compound; symmetry; method; computed band gap [eV]; measured
GaSb3Se6; P2_1/m, #11; HSE06; 0.70; -
stannite copper cadmium germanium sulfide; -; DD-RSH-CAM with spin-orbit coupling; 2.10; Cu2CdGeS4 (orthorhombic wurtzite-like, Pmn21): band gap = 2.05 eV (quoted from earlier experiment)
antimony pentachloride; P6_3/mmc, #194; HSE06; 2.91; -
BaSiP2; C2/c; HSE06; 1.44; -
YSc3S6 (yttrium scandium sulfide); P2_1/m, #11; HSE06; 1.53; -
PZT 60/40; Cm, #8; G0W0 with spin-orbit coupling; 4.01; -
Ba3TiO5 (barium titanium oxide); I4/mcm, #140; G0W0 with spin-orbit coupling; 4.76; -
tin(II) telluride; R3m, #160; r²SCAN+rVV10; 0.24; SnTe (Fm-3m): band gap = 0.2 eV